First-principles data

crystal & symmetry & case & theory & result & observed \\
\hline
hcp Rh & P63/mmc & at 1.5 GPa & r2SCAN & softest optical mode frequency at q = 0 (negative if unstable) 154.0 cm⁻¹ & - \\
α-SnO & P4/nmm & - & LDA & mean atomic volume 17 Å³ per atom & volume 17.46 Å³/atom (diffraction) \\